SCAN+rVV10 run on α-Zr finished: volume = 23.2 Å³ per atom [lab value: volume 23.28 Å³/atom (diffraction)]
PBEsol run on ZnGa4As4S (R3m) finished: volume = 22.0 Å³ per atom
r²SCAN run on Hf3CN2 (P-3m1) finished: volume = 11.9 Å³ per atom
SevenNet-l3i5 (machine-learned potential) run on fluorite CaF2 finished: volume = 14.0 Å³ per atom [lab value: volume 13.50 Å³/atom (100 K, diffraction)]
r²SCAN+SOC run on Pt (Fm-3m) finished: volume = 15.3 Å³ per atom [lab value: volume 15.09 Å³/atom (diffraction)]
r²SCAN run on BeHgMgSe3 (Imm2) finished: volume = 23.9 Å³ per atom
r²SCAN50 run on LiNbO3-type ZnPbO3 (R3c) finished: volume = 11.6 Å³ per atom
PBEsol run on Hf2V3Co (R-3m), uniaxial strain ε = +1% along [11-20] finished: volume = 15.1 Å³ per atom
HSE06 run on FrRbSe4 (C2/m) (remark: doubtful: it relaxed to a cell whose proportions differ from the given one's by over 8%) finished: volume = 35.9 Å³ per atom
WC run on MgHgSi2P4 (I-4) finished: volume = 21.1 Å³ per atom
GAM run on BaPd2Sn2 (C2/m) finished: volume = 27.1 Å³ per atom
r²SCAN run on YZrP2 (P4/mmm) finished: volume = 20.4 Å³ per atom
HSE03 run on Cu3AsTe2Se2 (C2) finished: volume = 24.1 Å³ per atom
SCAN run on WNbSi (Pmmn) finished: volume = 15.6 Å³ per atom
r²SCAN run on Ga3As3Te4Se2 (P-1) finished: volume = 24.8 Å³ per atom
PBEsol+D3(BJ) run on AgInI4 (I-4), at 3 GPa finished: volume = 31.9 Å³ per atom
PBEsol run on Ni2As (Immm) finished: volume = 12.6 Å³ per atom
PBEsol run on Ba2HfS4 (I4/mmm), -1.5% biaxial strain in the (001) plane finished: volume = 26.0 Å³ per atom
HSE06 run on BaPtSe6 (P-1) finished: volume = 34.6 Å³ per atom
PBEsol run on Ba3Zn (P4/mmm) finished: volume = 44.3 Å³ per atom
PET-OMat-S (machine-learned potential) run on YInS3 (Pnma) finished: volume = 22.5 Å³ per atom
r²SCAN run on LaZnSi (P-6m2), (0001) plane strained biaxially by +1% finished: volume = 22.9 Å³ per atom
rVV10 run on SnTe2 (P-3m1) finished: volume = 32.8 Å³ per atom
PBEsol run on Hf5Al (Cmmm) finished: volume = 20.4 Å³ per atom